{"compound": "Tl2Ti2O7", "space_group": "C2/m", "method": "DFT (LDA)", "remark": "doubtful", "hole conductivity effective mass (directional harmonic mean) [mₑ]": 1.331}
{"compound": "Tl2SeCl4Br2", "space_group": "I4/mmm", "method": "TM", "hole conductivity effective mass (directional harmonic mean) [mₑ]": 2.983}
{"compound": "LiZnBN2", "space_group": "I-4m2", "method": "AM05+U", "hole conductivity effective mass (directional harmonic mean) [mₑ]": 0.899, "Voigt–Reuss–Hill shear modulus [GPa]": 29.99, "VRH Young's modulus [GPa]": 81.62, "elastic stiffness c11 [GPa]": 134.8, "elastic stiffness c12 [GPa]": 53.59}
{"compound": "CuCdGaS3", "space_group": "Cc", "system": "P1 configuration, 71% heteroatomic pairs", "method": "r2SCAN+D3(BJ)", "remark": "doubtful", "hole conductivity effective mass (directional harmonic mean) [mₑ]": 0.423}
{"compound": "montroydite (mercury(II) oxide)", "method": "optB88-vdW", "remark": "doubtful", "hole conductivity effective mass (directional harmonic mean) [mₑ]": 1.266}
{"compound": "niobium(V) oxide (Nb2O5)", "space_group": "Pmma", "system": "(001) biaxial strain, ε = +2%", "method": "DFT-PBEsol", "hole conductivity effective mass (directional harmonic mean) [mₑ]": 1.826, "energy relative to the unstrained structure [meV per atom]": 12.34, "mean in-plane stress σ∥ (positive = tensile) [GPa]": 8.078}
{"compound": "Au3Cu3P2S8", "space_group": "P1", "system": "at the lattice parameters of Ag3Cu3P2S8", "method": "DFT-PBEsol", "remark": "doubtful", "hole conductivity effective mass (directional harmonic mean) [mₑ]": 0.766}
{"compound": "magnesium metagermanate (MgGeO3)", "space_group": "R3", "system": "-3.6% (0001) biaxial strain, out-of-plane dimension fixed", "method": "DFT-PBEsol", "remark": "doubtful", "hole conductivity effective mass (directional harmonic mean) [mₑ]": 2.089}
{"compound": "LiNbO3-type magnesium titanate", "system": "(0001) biaxial strain, ε = -2%", "method": "HLE16", "hole conductivity effective mass (directional harmonic mean) [mₑ]": 2.143}
{"compound": "NaCuH2S2", "space_group": "Pm", "method": "SCAN", "hole conductivity effective mass (directional harmonic mean) [mₑ]": 0.676}
{"compound": "NaNbO3", "space_group": "Pm-3m", "method": "DFT-PBEsol", "remark": "doubtful", "hole conductivity effective mass (directional harmonic mean) [mₑ]": 1.600}
{"compound": "Sc2Se2Te", "space_group": "Immm", "system": "+1% (001) biaxial strain, out-of-plane dimension fixed", "method": "mBJ", "hole conductivity effective mass (directional harmonic mean) [mₑ]": 0.303}
{"compound": "CsCl-type strontium oxide", "system": "at a pressure of 20 GPa", "method": "TASK", "hole conductivity effective mass (directional harmonic mean) [mₑ]": 0.721}
{"compound": "ZrSnPtS6", "space_group": "P3m1", "system": "-0.5% biaxial strain in the (0001) plane", "method": "revTPSS", "hole conductivity effective mass (directional harmonic mean) [mₑ]": 1.663}
{"compound": "C10H18", "space_group": "P21/c", "system": "at a pressure of 1.5 GPa", "method": "SCC-DFTB+LJ (tight binding)", "remark": "doubtful", "hole conductivity effective mass (directional harmonic mean) [mₑ]": 2.293}
{"compound": "titanium trisulfide (TiS3)", "space_group": "P21/m", "system": "+4.5% shear deformation between [010] and [001]", "method": "r2SCAN+D3(BJ)", "remark": "doubtful", "hole conductivity effective mass (directional harmonic mean) [mₑ]": 0.692, "measured": "unstrained TiS3 (P21/m): hole mass 0.37 m_e (along a, nano-ARPES)"}